Computed values

Boltzmann equation in PET-MAD (on a structure that the potential relaxed and DFT didn't) predicts that KNaRh2O4 (space group P2/m) (temperature: 300) has a MLIP-BTE ⟨κ_lat⟩ at room temperature of 14.90 W/(m·K), a highest principal lattice thermal conductivity at room temperature from the Peierls–Boltzmann equation with a machine-learned force field of 21.20 W/(m·K), a phonon thermal conductivity κph in the direction where it is lowest, from the Boltzmann equation with an ML potential at room temperature of 5.50 W/(m·K), a ratio of maximum to minimum directional lattice thermal conductivity at room temperature from the Boltzmann transport equation with a machine learning interatomic potential of 3.90, a directionally averaged lattice thermal conductivity κL of the isotopically pure crystal at room temperature from the phonon BTE with an ML potential of 15.00 W/(m·K) and a MLIP-predicted mean relative line width of the phonon modes at room temperature from the Peierls-Boltzmann equation of 1.2 %.
HSE06 hybrid DFT gives AgTlSe (space group Pnma, No. 62) a calculated min. direct gap of 1.21 eV.
DFT (PBEsol) predicts that Cd3MgBa2 (space group R-3m, No. 166) has a logarithmic average phonon frequency ω_log of 7.0 meV, a clean-limit London penetration depth of 74 nm, a superconducting coherence length in the clean limit of 37 nm, a superconducting gap anisotropy on the Fermi surface of 19 % and a λ⟨ω²⟩ of 84 meV².
r2SCAN meta-GGA predicts that AlNaSe2 (space group I4/mcm, No. 140) has a cell volume per atom of 23.1 Å³/atom. When AlNaSe2 (C2/c) is measured, the volume is 24.88 Å³/atom (diffraction).